Simulation summary

compound, space group, system, measured, functional, result
TaNbO5, C2/m, "neutral O monovacancy (V_O) (site 3 of 4), 28-atom simulation cell, with respect to the elemental phases", -, PBE, defect formation energy 4.8 eV
Li2BaMgP2O8, P-3, "Si substitutional on P (Si_P), substituted fraction x = 1/6", -, PBEsol, calculated widest gap near the Fermi level 5.682 eV; calculated gap between filled and empty levels 0.000 eV
Li2MnO2, P-3m1, "(0001) surface, 15.7 Å film", -, PBEsol, mean distance to the nearest neighbour 1.996 Å; distance between the film's outermost nuclei 14.31 Å; shortest distance between two atoms 1.934 Å
AlP (aluminium phosphide), Pa-3, -, AlP (F-43m): band gap = 2.45 eV (300 K), PBE0, calculated widest gap near the Fermi level 2.487 eV; calculated gap between filled and empty levels 2.487 eV
TiTaAl4, Amm2, "neutral H interstitial defect (H_i), 36-atom supercell", -, optB88-vdW, density of states within about 0.4 eV of the Fermi level 0.438 states/eV per atom
VPBr, P63mc, "Se substituting for Br, 1 in 8", -, LDA, density of states within about 0.4 eV of the Fermi level 0.693 states/eV per atom; spin polarisation near the Fermi level 0.23 %; net spin moment of the cell 2.16 μB; largest spin moment on one atom 0.352 μB
ordered Ge0.875Si0.125, P3m1, "P substitutional on Si (P_Si), substituted fraction x = 1/4", -, PBE0, calculated gap between filled and empty levels 0.000 eV
Ti2Ta3Nb2C7, R3m, -, -, MACE-MPA-0 (machine-learned potential), bulk modulus 326 GPa
CaMgScGe2, Cmmm, -, -, PBEsol, volume 21 Å³ per atom
Zr3NbN4, I4/mmm, "O substitutional on N (O_N) (site 3 of 4), doped with 12.5% oxygen", -, r²SCAN, density of states within about 0.4 eV of the Fermi level 0.389 states/eV per atom
β-gallium(II) sulfide, -, "Se substitutional on S (Se_S), substituted fraction x = 1/16", -, r²SCAN+D3(BJ), lattice constant a 3.587 Å; mean distance from the doped site to its 3 nearest neighbours 2.425 Å; change in volume per atom 0.846 %
ZnZr2PdIn, Cmmm, -, -, PBE, volume 20 Å³ per atom
ordered Ge2Sn0.5Si0.5N4, Pm, -, -, PBEsol, mean distance from Si to its 4 nearest neighbours 1.783 Å; mean distance from Sn to its 4 nearest neighbours 1.977 Å
Pt2Cu3, R-3m, -, -, EAM (force field), shear modulus (Hill average) 44.56 GPa; Young's modulus (Hill average) 122.0 GPa; elastic constant C11 230.5 GPa; elastic constant C12 128.2 GPa; elastic constant C13 107.4 GPa; elastic constant C33 257.3 GPa
AlN, F-43m, -, AlN (P63mc): volume = 10.43 Å³/atom (diffraction), PBEsol, volume 10 Å³ per atom
ZnPS3, C2/m, "sheet, 1 layer", -, PBE+D3(BJ), ionization potential 6.0 eV
Co2Zn11, I-43m, -, "a = 8.965 Å (single crystal, 293 K, single-crystal X-ray diffraction)", PBEsol, lattice constant a 8.787 Å
NaYS2 (sodium yttrium sulfide), R-3m, "(11-20) surface plane, film 8.0 angstroms in thickness", -, optB88-vdW, electron affinity 2.8 eV
MoSeTe, P63mc, "isolated sheet, number of layers: 2", -, rev-vdW-DF2, cleavage energy 0.4 J/m²
LuNi2B2C, I4/mmm, "(100) surface, 5.1 Å film", -, PBEsol, density of states within about 0.2 eV of the Fermi level 0.519 states/eV per atom
ordered Ca0.75Sr0.25, Pm-3m, -, -, r²SCAN, density of states within about 0.2 eV of the Fermi level 1.226 states/eV per atom
ordered BaPbHfZr0.5Ti0.5O6, Fmmm, -, -, PBE, hole mass (harmonic mean over directions) 0.565 m_e
In2Ga2AlP5, R3m, "(11-20) surface, 7.9 Å film", -, r²SCAN, ionization potential 5.6 eV
ZrNCl (zirconium nitride chloride), -, "neutral Zr monovacancy (V_Zr) in a sheet, 24-atom supercell", -, PBEsol, largest spin moment on one atom 0.316 μB